Simulation summary

HSE06+D3 run on 2H-WSe2 in P63/mmc finished: volume per atom = 20.2 Å³ per atom; vs experiment: volume = 20.26 Å³/atom (diffraction)
DFT-HSE06 run on CaNiPN in P4/nmm finished: lowest ω_opt(Γ) (< 0 if imaginary) = 160.2 cm⁻¹